According to r²SCAN+rVV10, Si3As4Te3 (R3m) has a formation energy per atom of 0.04 eV/atom.

At the r²SCAN level, B2AsP (P-4m2) shows a formation energy per atom of -0.28 eV/atom.

According to r²SCAN, MnRhIr (P4mm) has a formation energy per atom of -0.30 eV/atom.

At the r²SCAN+rVV10 level, LiH4BO4 (C2) shows a formation energy per atom of -1.64 eV/atom. In the lab, LiH4BO4 (Pbca) shows a formation enthalpy of -1627.5 kJ/mol.

According to r²SCAN, Li2Mn2OTe2 (Cmcm) has a formation energy per atom of -1.16 eV/atom.

At the r²SCAN+U level, SrCrO3 (strontium chromite) (P4/mmm) shows a formation energy per atom of -2.63 eV/atom.

According to GGA-PBE, Li2Os3B2 (Pbam) has a formation energy per atom of -0.06 eV/atom.

At the r²SCAN level, LiAgCuO2 (C2/m) shows a formation energy per atom of -1.00 eV/atom.

At the GGA-PBE level, Rh5Te (P4/nmm) shows a formation energy per atom of -0.08 eV/atom.

According to GGA-PBE, Sn2Sb4Te2Se3 (R-3m) has a formation energy per atom of -0.24 eV/atom.

At the r²SCAN+U level, Bi3Fe5O12 (Ia-3d) shows a formation energy per atom of -1.57 eV/atom.

At the r²SCAN+rVV10 level, NiTi2N3 (P-3m1) shows a formation energy per atom of -1.29 eV/atom.

At the GGA-PBE level, HgNiMn2O6 (R-3) shows a formation energy per atom of -1.20 eV/atom.

According to optB86b-vdW, RhO(OH) (rhodium oxyhydroxide) (Pmn2_1) (spin polarisation off) has a formation energy per atom of -0.98 eV/atom.

At the r²SCAN level, OsGa2 (Fddd) shows a formation energy per atom of -0.20 eV/atom.

According to r²SCAN, LiFe3O6 (R3) has a formation energy per atom of -1.62 eV/atom.

According to r²SCAN+rVV10, MgSnO2(OH)2 (P2_1/c) has a formation energy per atom of -1.94 eV/atom.

At the r²SCAN level, NiAs-type chromium monotelluride shows a formation energy per atom of -0.37 eV/atom.

According to r²SCAN, KAu3Te2 (P-3m1) has a formation energy per atom of -0.39 eV/atom.

At the r²SCANh level, Li3B13N14 (P1) shows a formation energy per atom of -1.28 eV/atom.

At the GGA-PBE level, Sb2O3 (antimony(III) oxide) (R-3m) shows a formation energy per atom of -1.27 eV/atom. In experiments on Sb2O3 (phase not stated), the formation enthalpy is -708.8 kJ/mol, or -1.469 eV/atom (298 K).

At the GGA-PBE level, ZrCuSn (F-43m) shows a formation energy per atom of -0.30 eV/atom.

At the r²SCAN level, LuThPd2 (Pmc2_1) shows a formation energy per atom of -0.86 eV/atom.

According to r²SCAN, CaPtZn (Pnma) has a formation energy per atom of -0.86 eV/atom.

At the r²SCAN level, Gd4Mg2Cu3 (Cmmm) shows a formation energy per atom of -0.14 eV/atom.

At the r²SCAN+rVV10 level, MgSiSe3 (P4_2/mnm) shows a formation energy per atom of -0.85 eV/atom.

At the r²SCAN level, Fe2InCrS6 (C2/c) shows a formation energy per atom of -0.63 eV/atom.

At the r²SCAN+rVV10 level, YPdBr6 (P-1) shows a formation energy per atom of -1.13 eV/atom.

According to r²SCAN, tetragonal lanthanum oxyfluoride (P4/nmm) has a formation energy per atom of -4.08 eV/atom. Experimentally, LaOF (R-3m) has a formation enthalpy of -1211 kJ/mol (powder, 298 K, oxide melt drop solution calorimetry).

According to GGA-PBE, CsNdO2 (P6_3/mmc) has a formation energy per atom of -2.48 eV/atom.

At the r²SCAN level, Ra2MgUO6 (R-3m) shows a formation energy per atom of -3.20 eV/atom.

At the r²SCAN level, Nb2ZnC (P63/mmc) shows a formation energy per atom of -0.43 eV/atom.